Computed values

* ε-Ti₂N in No. 136, (100) in-plane biaxial strain of +2.4%: SG4 calculated band gap E_g 0.0 eV
* AlNa₃F₆ in No. 139, 5 GPa: MS-PBEl atomic volume 13 Å^3/atom [measured: AlNa3F6 (P21/c) at ambient pressure: volume 11.72 Å³/atom (diffraction)]
* CaF₂ in No. 225, ε = +1% along [111], all other strain components zero: TASK orientationally averaged effective hole mass (harmonic average) 2.157 m0
* CoNi₇ in No. 166: EAM (force field) (remark: without LO-TO splitting) highest optical phonon frequency at Γ 274 cm^-1
* Pd₁₁Mn in No. 71, (001) in-plane biaxial strain of -1.6%: DFT (PBEsol) (remark: not the ground state) magnetic moment per atom 0.4 μB/atom
* FrNa2Ag3Sb2 in R-3m: DFT (PBEsol) atomic volume 29 Å^3/atom
* ordered TiSnS₂.₅Se₁.₅ in No. 156: PET-OMat-S+D3(BJ) (machine-learned potential) atomic volume 22 Å^3/atom
* SnCd₂S₃ in No. 12, Immm-ordered: DFT (r2SCAN) a 6.881 Å, lattice constant b 11.73 Å, unit-cell edge length c 3.926 Å, crystal density 5.609 g/cm^3, ⟨d_NN⟩ 2.728 Å
* FeRuNaP₂ in No. 119: SCAN average DOS within approximately ±0.2 eV of the Fermi level 0.587 states/eV per atom
* Ga7Sb3As4 in R3m: MACE-MPA-0 (machine-learned potential) single-crystal elastic constant C44 23.25 GPa, Poisson's ratio (Hill) 0.285, Vickers hardness H_V from an empirical formula 3.900 GPa, aggregate compressional wave velocity V_P 4.065 km/s, transverse elastic wave velocity in the polycrystal 2.228 km/s, Debye temperature derived from elastic moduli 248.7 K
* Ba4Au2SbP in P2/m, on the lattice of Ba4Au2AsP: hybrid DFT (HSE06) calculated smallest direct gap 0.322 eV
* Pd₂PtCoSi₅ in No. 156, +1.5% axial strain in the [0001] direction: rMS-RPBEl calculated band gap E_g 0.0 eV
* PdPt₃Se₈ in No. 12: r²SCAN+D3(BJ) atomic volume 22 Å^3/atom
* PtYSiGe in No. 63: MACE-MPA-0 (machine-learned potential) relative energy E_rel (reference: C2/m ordering) -43.55 meV atom⁻¹
* ordered BaLaCuSe₁.₅S₁.₅ in No. 6, (001) in-plane biaxial strain of +3%: PET-MAD-S 1.6+D3(BJ) (machine-learned potential) atomic volume 29 Å^3/atom
* Mn₃CrHf₂ in No. 166, (10-10) in-plane biaxial strain of +2.4%: OFR2 (remark: doubtful) average DOS within approximately ±0.2 eV of the Fermi level 0.815 states/eV per atom, spin polarisation near the Fermi level 33.39 %, maximum local spin moment 1.569 μ_B
* Ir₅Hf₃ in No. 55: DFT (PBEsol) atomic volume 16 Å^3/atom
* ordered Al₀.₂₅In₀.₁₂₅Ga₀.₆₂₅As₀.₈₇₅Sb₀.₁₂₅ in No. 6: DFT (PBEsol) atomic volume 24 Å^3/atom
* Pb₃GeSe₄ in No. 6, Pm-ordered: r²SCAN+rVV10 a 7.036 Å, lattice constant b 4.038 Å, unit-cell edge length c 8.728 Å, crystal density 7.016 g/cm^3, ⟨d_NN⟩ 2.698 Å
* C₁₀H₁₀O₄Te₂ in No. 2, 1 GPa: G0W0+BSE lowest direct exciton binding energy 0.965 eV, E_opt (first bright exciton) 3.800 eV, refractive index at λ = 589 nm from the Bethe–Salpeter equation 1.965
* GaAl₃NPAs₂ in No. 8: hybrid DFT (HSE06) m_e* 0.21 m0
* Al₅Rh₂Ti in No. 10: DFT (LDA) average DOS within approximately ±0.2 eV of the Fermi level 0.520 states/eV per atom
* HfGeO₄ in No. 65: DFT (r2SCAN) atomic volume 11 Å^3/atom [measured: HfGeO4 (I41/a): volume 10.34 Å³/atom (diffraction)]
* Mo₄Bi₃YN₁₂ in No. 5: optB88-vdW (remark: doubtful: it includes the strain energy of another functional's geometry) formation energy per atom -0.5 eV per atom